Computed values

Al₇P₂As₅ in R3m, Ge_Al defect (site 5 of 7), 14.3% Ge doping | DFT (PBE) | unit-cell parameter a 4.053 angstrom | cell length c 67.89 angstrom | ⟨d⟩ from the doped site to its 4 NNs 2.438 angstrom | change in average atomic volume 1.102 %
hexagonal La₂O₃ in P3̄m1, Y_La defect, 1 out of 12 | DFT (PBE) | unit-cell parameter a 3.917 angstrom | cell length c 6.157 angstrom | ⟨d⟩ from the doped site to its 7 NNs 2.445 angstrom | change in average atomic volume -1.435 %
Sn₃SeTe₂ in P3̄m1 | DFT (PBEsol) | unit-cell parameter a 4.373 angstrom | cell length c 10.66 angstrom | density 6.495 g/cm3 | ⟨dNN⟩ 3.065 angstrom | closest atom–atom distance 2.997 angstrom
cotunnite-type SnCl₂ | rev-vdW-DF2 | unit-cell parameter a 7.709 angstrom | b 4.385 angstrom | cell length c 9.194 angstrom [experiment: a = 7.793, b = 4.43, c = 9.207 Å (diffraction, on the paper's own axes)]
NiCoGe₂Si₂ in R3m, Pd_Co defect, 1 out of 4 | DFT (PBEsol) | unit-cell parameter a 3.921 angstrom | cell length c 19.21 angstrom | ⟨d⟩ from the doped site to its 8 NNs 2.489 angstrom | change in average atomic volume 3.119 %
cubic PbTiO3 in Pm-3m | DFT (PBEsol) | unit-cell parameter a 3.921 angstrom | density 8.345 g/cm3 | ⟨dNN⟩ 2.123 angstrom | mean nearest-neighbour (NN) distance of lead for a coordination number of 12 2.773 angstrom [experiment: a = 3.96 Å (cubic perovskite); PbTiO3 (tetragonal, P4mm): density 7.999 g/cm³ (single crystal)]
ordered Hf₀.₂Ti₀.₈N in R3̄m, Na_Hf defect, 1 out of 4 | DFT (r2SCAN) | unit-cell parameter a 3.036 angstrom | cell length c 37.13 angstrom | ⟨d⟩ from the doped site to its 6 NNs 2.260 angstrom | change in average atomic volume -0.519 %
AlAgSc₂ in Fm3̄m | DFT (LDA) | unit-cell parameter a 6.704 angstrom | density 4.955 g/cm3 | ⟨dNN⟩ 2.903 angstrom | mean nearest-neighbour (NN) distance of silver for a coordination number of 8 2.903 angstrom
Ti, (0001) film, thickness t ≈ 9 Å | DFT (PBEsol) | unit-cell parameter a 2.900 angstrom | ⟨dNN⟩ 2.708 angstrom | z_max − z_min of the atomic positions 6.664 angstrom
L10 PtCo in P4/mmm | DFT (PBE) | unit-cell parameter a 2.691 angstrom | cell length c 3.726 angstrom | density 15.63 g/cm3 | ⟨dNN⟩ 2.663 angstrom | closest atom–atom distance 2.663 angstrom [experiment: a = 2.691, c = 3.684 Å (diffraction); PtCo (phase not stated): density 15.74 g/cm³ (annealed, partially ordered)]
ordered Ga₀.₇₅Al₀.₂₅N in Cm | DFT (LDA) | unit-cell parameter a 11.56 angstrom | b 3.140 angstrom | cell length c 5.435 angstrom | density 5.569 g/cm3 | ⟨dNN⟩ 1.906 angstrom | conventional-cell β 118.0 degrees
HfTaNb4N6 in Pm, P substituting for N (next to 1 Hf, 3 Nb and 2 Ta), 1 in 12 | DFT (r2SCAN) | unit-cell parameter a 3.039 angstrom | b 5.636 angstrom | cell length c 8.037 angstrom | ⟨d⟩ from the doped site to its 6 NNs 2.372 angstrom | change in average atomic volume 4.349 %
SiGe in P-6m2, P substituting for Ge, 6.25% P | DFT (r2SCAN) | unit-cell parameter a 3.897 angstrom | cell length c 6.445 angstrom | ⟨d⟩ from the doped site to its 4 NNs 2.368 angstrom | change in average atomic volume -0.681 %
BiIn in F4̄3m, Pb_In defect, 1 out of 16 | DFT (r2SCAN) | unit-cell parameter a 6.785 angstrom | ⟨d⟩ from the doped site to its 4 NNs 3.045 angstrom | change in average atomic volume 1.211 %
AlBP2, sheet | DFT (PBEsol) | unit-cell parameter a 3.481 angstrom | b 6.328 angstrom | z_max − z_min of the atomic positions 0.000 angstrom
MoSiC2 in P63mc | DFT (r2SCAN) | unit-cell parameter a 3.108 angstrom | cell length c 11.13 angstrom
PdNb2S3Se3 in Cm | r²SCAN+D3(BJ) | unit-cell parameter a 12.22 angstrom | b 3.314 angstrom | cell length c 10.05 angstrom | density 5.621 g/cm3 | ⟨dNN⟩ 2.440 angstrom | conventional-cell β 114.9 degrees
CaAg in Cmcm | DFT (PBE) | unit-cell parameter a 4.099 angstrom | b 11.39 angstrom | cell length c 4.679 angstrom [experiment: a = 4.058, b = 11.457, c = 4.654 Å (diffraction, on the paper's own axes)]
AuRb in Pm3̄m, Zn_Au defect, 1 out of 16 | DFT (r2SCAN) | unit-cell parameter a 4.106 angstrom | ⟨d⟩ from the doped site to its 8 NNs 3.682 angstrom | change in average atomic volume 0.564 %
Ni₂FeGe in P4/mmm, Bi_Ge defect, 12.5% Bi doping | DFT (PBEsol) (remark: not the ground state) | unit-cell parameter a 3.569 angstrom | cell length c 3.605 angstrom | ⟨d⟩ from the doped site to its 12 NNs 2.628 angstrom | change in average atomic volume 2.752 %
NiMoSi in F4̄3m, Co_Ni defect, 25% Co doping | DFT (PBE) | unit-cell parameter a 5.588 angstrom | ⟨d⟩ from the doped site to its 8 NNs 2.407 angstrom | change in average atomic volume -0.729 %
TiSi₂, (001) film, thickness t ≈ 8 Å | DFT (PBEsol) | unit-cell parameter a 4.733 angstrom | b 4.733 angstrom | ⟨dNN⟩ 2.506 angstrom | z_max − z_min of the atomic positions 6.398 angstrom
Zr₄SiN₃ in P2/m | DFT (r2SCAN) | unit-cell parameter a 5.780 angstrom | b 3.194 angstrom | cell length c 6.134 angstrom | density 6.399 g/cm3 | ⟨dNN⟩ 2.303 angstrom | mean nearest-neighbour (NN) distance of silicon for a coordination number of 6 2.630 angstrom
rock-salt ZrN in Fm-3m, B substituting for N, 12.5% B | DFT (PBEsol) | unit-cell parameter a 4.591 angstrom | ⟨d⟩ from the doped site to its 6 NNs 2.306 angstrom | change in average atomic volume 2.441 %